Formula & Space group & System & Functional & Remark & Result & experiment \\
\hline
Cd₄SSe₂Te & I4̄2m & - & Stillinger-Weber (force field) & - & elastic constant C44 34.06 GPa; Poisson's ratio (Hill average) 0.261; longitudinal speed of sound in a polycrystal 4.046 km/s; transverse speed of sound in a polycrystal 2.300 km/s; elastic Debye temperature 249.5 K & - \\
Ca2Bi3 & C2/m & - & PET-OMat-S (machine-learned potential) & - & volume 33.1 Å³/atom & - \\
V₂CoNiSi₂ & P4̄m2 & - & optPBE-vdW & doubtful & largest spin moment on one atom 0.000 μB & - \\
Ca₂PbBr₆(101̄0) & P3̄1m & 18.9 Å film & HSE06 hybrid DFT & - & surface energy 0.31 J/m2 & - \\
KCuBi₂S₄ & P2₁ & Cd_{Cu} defect, 1 in 4 & r2SCAN meta-GGA & - & lattice constant a 4.141 Å; lattice constant b 14.37 Å; lattice constant c 7.165 Å; mean distance from the doped site to its 4 nearest neighbours 2.546 Å; change in volume per atom 2.579 % & - \\
Hf3Fe2In3 & P31m & Ga substituting for In, 1 in 9 & PET-OMat-S (machine-learned potential) & - & substitution energy -0.43 eV & - \\
TaNb₂Mo₅(100) & I4/mmm & 4.5 Å film & rMS-RPBEl & doubtful & density of states within about 0.2 eV of the Fermi level 1.324 states/eV per atom & - \\
alpha-cristobalite aluminum phosphate & - & - & HSE06@PBE & - & calculated smallest direct gap 7.491 eV & - \\
Sr₂Pd₆CuAg₃ & P6̄m2 & - & DFT (PBEsol) & - & volume 18.6 Å³/atom & - \\
InGe6Te8 & R-3 & sheet, 1 layer & r2SCAN+rVV10 & - & density of states within about 0.2 eV of the Fermi level 0.782 states/eV per atom & - \\
Sr₄BiTe₃ & Pm3̄m & S_{Te} defect, 1 in 12 & DFT (PBEsol) & - & substitution energy -0.52 eV & - \\
Sb2Se3 & P21/m & (010) surface, 6.0 Å film & DFT-LDA & - & ionization energy 5.91 eV & Sb2Se3 (orthorhombic, Pbnm setting, Pnma): ionisation energy = 5.13 eV ((100) face, XPS valence band edge and secondary electron cut-off) \\
CdHg4SSe4 & Imm2 & (100) surface, 8.6 Å film & mBEEF & doubtful: it includes the strain energy of another functional's geometry & surface energy 0.15 J/m2 & - \\
orthorhombic calcium zirconate(001) & Pnma & 11.1 Å film & r2SCAN meta-GGA & - & ionization energy 6.13 eV & - \\
Nb3In & Pm-3n & Sc substituting for Nb, 1 in 24 & DFT (PBEsol) & - & density of states within about 0.4 eV of the Fermi level 1.204 states/eV per atom & - \\
FeCoAs4 & P2/m & - & DFT (PBEsol) & doubtful: the average over energy may be far from the value at the Fermi level itself, and can even change the other way & density of states within about 0.4 eV of the Fermi level 0.378 states/eV per atom & - \\